First-principles data

Within HSE06 hybrid DFT, tetragonal SrMgAg5 (No. 119) (remark: without LO-TO splitting) is found to have a highest zone-center phonon of 247 cm-1. Zr2TiPt (P4/mmm) (on the lattice of Zr2TiNi) was studied in r2SCAN meta-GGA (remark: without LO-TO splitting), where its highest zone-center phonon equals 273 cm-1. Within DFT-LDA, D03 Fe3Ga (at a pressure of 6 GPa) (remark: without LO-TO splitting) is found to have a highest zone-center phonon of 296 cm-1. Sc3ZnS (Pm-3m) was studied in HSE06 hybrid DFT (remark: without LO-TO splitting), where its highest zone-center phonon equals 535 cm-1. monoclinic ordered Hf0.75Ti0.25S2 (No. 12) was studied in PET-OMAD-S (machine-learned potential) (remark: without LO-TO splitting), where its highest zone-center phonon equals 405 cm-1. Within DFT (PBEsol), hexagonal dinickel boride (No. 194) (in the unit cell of Pt2B) (remark: without LO-TO splitting) is found to have a highest zone-center phonon of 459 cm-1. rhombohedral Ga3AlN3Sb (No. 160) was studied in r2SCAN meta-GGA (remark: without LO-TO splitting), where its highest zone-center phonon equals 713 cm-1. tetragonal BaO2 (I4/mmm) (+2.4% shear strain between [001] and [110]) was studied in r2SCAN meta-GGA (remark: without LO-TO splitting), where its highest zone-center phonon equals 909 cm-1. When unstrained BaO2 (I4/mmm) is measured, the highest zone-centre phonon is 843 cm⁻¹ (powder, Raman).